Within r²SCAN, RbScTe2 (space group P63/mmc) (+1.6% biaxial strain in the (0001) plane, other dimensions held) is found to have a static dielectric constant ε0 of 14.5.
Within PET-MAD-S 1.6 (machine-learned potential), FrCsIn2S4 (space group C2, no. 5) is found to have a formation energy of -1.16 eV atom⁻¹.
Within HSE, In6PSb5 (space group C222, no. 21) (under an applied pressure of 1.5 GPa) is found to have a calculated band gap Eg of 0.52 eV.
ScGaAl2N4 (space group Cmmm) (+0.75% uniaxial strain along [100]) was studied in PET-OMAD-S (machine-learned potential) (remark: without LO-TO splitting), where its highest-frequency Γ mode without LO–TO splitting equals 733 cm⁻¹.
ordered Hf0.5Zr0.25Ti0.25O2 (space group I-42m, no. 121) was studied in HSE, where its calculated band gap Eg equals 5.19 eV.
Within LDA, trigonal BaSi2 (space group P-3m1, no. 164) (under an applied pressure of 2 GPa) (remark: doubtful) is found to have an average Fermi velocity of 5.861 10⁵ m/s.
Within HSE12, Ti3VCr2N6 (space group C2/m, no. 12) is found to have a calculated band gap Eg of 0.00 eV.
InGa2B2As5 (space group R3m, no. 160) was studied in PET-MAD-S 1.6 (machine-learned potential), where its lowest ω_opt(Γ) (< 0 if imaginary) equals 45.18 cm⁻¹.
CuNb5 (space group Cmmm, no. 65) was studied in PET-OMat-S (machine-learned potential), where its lowest ω_opt(Γ) (< 0 if imaginary) equals 100.8 cm⁻¹.
Within HISS, TiV2Ru (space group F-43m, no. 216) (under an applied pressure of 6 GPa) is found to have a DOS near EF (about ±0.2 eV) of 0.930 states/eV per atom and an average Fermi velocity of 4.464 10⁵ m/s.
Ga3BP3Bi (space group Amm2) was studied in r2SCAN+D3(BJ), where its average volume per atom equals 20.0 Å^3/atom.
Within r²SCAN, tetragonal PtS is found to have an average volume per atom of 18.7 Å^3/atom. When it is measured, the volume is 18.36 Å³/atom (diffraction).
B3 BeS (-1.5% isotropic strain within the (111) plane) was studied in PET-OMat-S (machine-learned potential), where its average volume per atom equals 14.2 Å^3/atom.
Within HSE, ZnRhF6 (space group R-3, no. 148) (ε_biax = +2.4% in the (0001) plane, all other strains zero) is found to have a largest local spin magnetic moment μ_spin of 0.797 Bohr magnetons.
Cs2SeI4 (space group I4/mmm) (+1.2% biaxial strain in the (001) plane) was studied in GGA-PBEsol, where its static dielectric constant ε0 equals 7.2.
Within r²SCAN, WCoGe (space group P63mc, no. 186) is found to have an average volume per atom of 13.5 Å^3/atom.
Within r²SCAN, RhSn2 (space group I4/mcm, no. 140) (using the CoSn2 cell parameters) is found to have a DOS near EF (about ±0.2 eV) of 0.306 states/eV per atom, an orientationally averaged unscreened plasma frequency of 5.621 eV, an in-plane Drude plasma frequency of 6.048 eV, a free-carrier plasma energy in the c direction of 4.653 eV, a direction-averaged resistivity scaling figure of merit (ρ0λ) of 14.28 10⁻¹⁶ Ω m² and a basal-plane resistivity scaling figure of merit (ρ0λ) of 12.62 10⁻¹⁶ Ω m².
FeAu2Rh (space group I-4m2, no. 119) (under an applied pressure of 4 GPa) was studied in HSE, where its average volume per atom equals 15.1 Å^3/atom.
PbCdSn2Se4 (space group P2/m, no. 10) was studied in BEEF-vdW, where its average volume per atom equals 28.3 Å^3/atom.
PbSe2 (space group Pa-3, no. 205) (+2.4% isotropic strain within the (111) plane) was studied in LDA, where its energy difference ΔE with respect to the unstrained lattice equals 2.495 meV/atom and its average in-plane normal stress (+ tensile, − compressive) equals 0.589 GPa.
Within PET-OMAD-S (machine-learned potential), fcc Cu ([001] axis strained uniaxially by +1%) is found to have an energy difference ΔE with respect to the unstrained lattice of 0.275 meV/atom and an applied uniaxial stress (σ > 0 for tension) of 0.785 GPa.
KGeAs (space group P63mc, no. 186) was studied in r²SCAN, where its calculated direct gap Eg,dir equals 0.646 eV.
Mg3NSb (space group Pm-3m, no. 221) (-0.8% isotropic strain within the (001) plane) was studied in GGA-PBEsol, where its average volume per atom equals 16.2 Å^3/atom.
Within r²SCAN, Sc3ZnC (space group P63/m) is found to have a formation energy of -0.46 eV atom⁻¹.
YIr2Sn (space group I4/mmm, no. 139) was studied in GGA-PBEsol (remark: without LO-TO splitting), where its highest-frequency Γ mode without LO–TO splitting equals 228 cm⁻¹.
SrCaRuH6 (space group F-43m, no. 216) was studied in PET-MAD-S 1.6+D3(BJ) (machine-learned potential), where its incompressibility equals 58 GPa.
BaNi3Li2 (space group P6/mmm) was studied in AM05, where its formation energy equals 0.16 eV atom⁻¹.
Within LDA, cubic CaF2 is found to have an average volume per atom of 12.6 Å^3/atom. In the lab, it shows a volume of 13.59 Å³/atom (298 K, diffraction).
Pb2Zn5S5Te2 (space group R3m, no. 160) was studied in HSE, where its calculated band gap Eg equals 0.34 eV.
Within r²SCAN, ordered Mg0.2Zn0.8Se (space group I-4m2, no. 119) (remark: without LO-TO splitting) is found to have a highest-frequency Γ mode without LO–TO splitting of 338 cm⁻¹.
CaLuZn (space group I4mm, no. 107) (using the CaLaZn cell parameters) was studied in GGA-PBEsol, where its basal-plane resistivity scaling figure of merit (ρ0λ) equals 19.25 10⁻¹⁶ Ω m² and its out-of-plane (c-axis) ρλ product equals 17.23 10⁻¹⁶ Ω m².
Ga5N4As (space group Imm2) was studied in GGA-PBEsol, where its formation energy equals -0.36 eV atom⁻¹.